We ran r2SCAN+rVV10 on Cs2TeF6 (space group Fm-3m) and found that its D_calc is 4.42 g/cm^3, its energy relative to the most stable decomposition products is 74 meV atom⁻¹ and its energy of cohesion is 3.68 eV per atom.
We ran HSE on tetragonal HgF₂ (space group P4₂/mnm) and found that its calculated band-gap energy is 2.71 eV.
We ran r²SCAN on orthorhombic ordered CuIn₀.₅Ga₀.₅Pb₂ (space group Ima2) and found that its calculated band-gap energy is 0.00 eV.
When Mo2Co3Si (space group P63/mmc) is calculated with r²SCAN, the formation energy is -0.18 eV per atom.
We ran r2SCAN+rVV10 on hexagonal CsY₃Zr₅N₉ (space group P6₃mc) and found that its volume is 13.9 Å3/atom.
We ran r²SCAN on Mg3IrO6 (space group Ia-3) and found that its modulus of rigidity (G) is 79 GPa and its Young modulus is 200 GPa.
We ran r2SCAN+rVV10 on the rhombohedral CaIn₂Te₂Se₂ (0001) surface (space group R-3m) and found that its γ_surf is 0.12 J m-2.
We ran r²SCAN on cubic ScRh₂In (space group Fm-3m) and found that its volume is 16.3 Å3/atom.
When rhombohedral Sc₂Hf₅Nb₃C₁₀ (space group R-3m) is calculated with r²SCAN, the modulus of rigidity (G) is 193 GPa and the Young modulus is 459 GPa.
When cubic Ti₃Cu₂O (space group P4₁32) is calculated with r²SCAN, the D_calc is 6.32 g/cm^3, the energy relative to the most stable decomposition products is 38 meV atom⁻¹, the energy of cohesion is 5.14 eV per atom and the total density of states (TDOS) at EF is 0.67 per eV per atom.
We ran r2SCAN+rVV10 on rhombohedral K₂BaAu₄ (space group R-3m) and found that its formation energy is -0.45 eV per atom.
When the (0001) surface of Li14Pt5B10C10 (space group P3m1) is calculated with r2SCAN+D4, the γ_surf is 0.40 J m-2.
When tetragonal MgGa₂SiP₄ (space group I-4) is calculated with r²SCAN, the D_calc is 3.18 g/cm^3, the energy relative to the most stable decomposition products is 43 meV atom⁻¹ and the energy of cohesion is 3.68 eV per atom.
We ran r²SCAN on Ta6V2Os8Ir8Zn8H (space group P1) (no spin) and found that its formation energy is -0.38 eV per atom.
We ran r2SCAN+rVV10 on monoclinic Ag₂Te₂S (space group C2/m) and found that its bulk modulus B is 52 GPa.
When InSe (space group I4/mcm) is calculated with HSE06 with spin-orbit coupling, the Eg,dir − Eg (HSE06+SOC) is 0.00 eV and the spin–orbit lowering of the HSE06 gap Eg is 0.02 eV.
We ran RPBE on the trigonal Mn₂Co₃Pt₇ (0001) surface (space group P-3m1) (slab: large) and found that its energy of oxygen adsorption with the revised Perdew–Burke–Ernzerhof (RPBE) functional is 1.73 eV.
When trigonal LiTlBaMgCrO₄(AsO₄)(PO₄) (space group P-3) is calculated with r²SCAN, the bulk modulus B is 49 GPa.
We ran an estimate of Ce³⁺'s light (PBEsol ΔSCF and a learned potential's force constants) on cubic Ba₈ZnB₆N₁₂ (space group Fd-3m) (remark: in a strongly distorted host) and found that its Ce(III) luminescence Stokes shift (est.) is 0.50 eV and its estimated spectral width of each of the two luminescence bands of trivalent cerium at 300 K is 290 meV.
When orthorhombic ordered W₀.₇₅Mo₀.₂₅ (space group Cmcm) is calculated with r²SCAN, the volume is 15.8 Å3/atom.
We ran RPBE on the (0001) surface of GaVO2 (space group R-3m) (remark: relaxed again to a c axis 7% longer than its try's) and found that its energy of hydrogen adsorption with the revised Perdew–Burke–Ernzerhof (RPBE) functional is 0.42 eV, its ΔE_ads(OH) at the RPBE level is -0.26 eV and its H adsorption energy minus OH adsorption energy (RPBE) is 0.69 eV.
When the tetragonal YPdPt₂ (110) surface (space group P4/mmm) is calculated with LDA, the γ_surf is 2.10 J m-2.
We ran r²SCAN on the chalcopyrite CuInS₂ (110) surface (space group I-42d) and found that its r2SCAN molecular adsorption energy of H₂ is -0.07 eV.
We ran r²SCAN on orthorhombic Y₃Cu₅ (space group Pnma) and found that its D_calc is 6.48 g/cm^3, its energy relative to the most stable decomposition products is 17 meV atom⁻¹, its energy of cohesion is 4.21 eV per atom and its total density of states (TDOS) at EF is 0.62 per eV per atom.